BEEF-vdW run on scheelite-type lutetium orthovanadate (space group I41/a) finished: average volume per atom = 11.8 Å³ per atom; vs measured: LuVO4 (I41/amd): volume 12.80 Å³/atom (298 K, diffraction)
DFT-r2SCAN run on NaZnCdAlSe3S (space group P1) finished: static εr = 8.4
DFT-r2SCAN run on disilicon tritelluride (Si2Te3) (space group P-31m) finished: electronic DOS in a window of about ±0.4 eV centered on the Fermi energy = 0.294 states/eV per atom
TPSS run on WIr3O8 (space group R-3) finished: electronic DOS in a window of about ±0.4 eV centered on the Fermi energy = 0.320 states/eV per atom
DFT-r2SCAN run on TiIn (space group Pmma) finished: electronic DOS in a window of about ±0.4 eV centered on the Fermi energy = 0.985 states/eV per atom, isotropically averaged Drude plasma energy = 3.538 eV, product of resistivity and electron mean free path, averaged over directions = 13.13 10⁻¹⁶ Ω m²
DFT-HSE06 run on Lu2CrO6 (space group I-42m) finished: ΔHf = -2.69 eV atom⁻¹
DFT-r2SCAN run on TlPF6 (space group R-3), on the lattice of TlAsF6 (remark: without LO-TO splitting) finished: highest-frequency Γ mode without LO–TO splitting = 793 cm-1
DFT-r2SCAN run on Ba2WO5 (space group Pnma), uniaxial strain ε = +3.6% along [100] finished: lowest zone-center optical phonon frequency (negative if imaginary) = -63.59 cm-1, average high-frequency dielectric constant = 4.149, orientationally averaged refractive index in the long-wavelength limit = 2.037
DFT-PBEsol run on Ba3Ca3BiSb2H3 (space group R32) (remark: doubtful) finished: static εr = 19.7
DFT-r2SCAN run on Mg2Cd4TeSSe4 (space group C2/m) finished: average volume per atom = 22.7 Å³ per atom
r2SCAN+D3(BJ) run on ZrTiSe2Te2 (space group P3m1), uniaxial strain ε = -0.5% along [11-20] finished: average volume per atom = 26.4 Å³ per atom
revM11 run on Sr2CdSb2 (space group Cmc21), uniaxial strain ε = -1% along [001] finished: calculated minimum direct band gap = 5.157 eV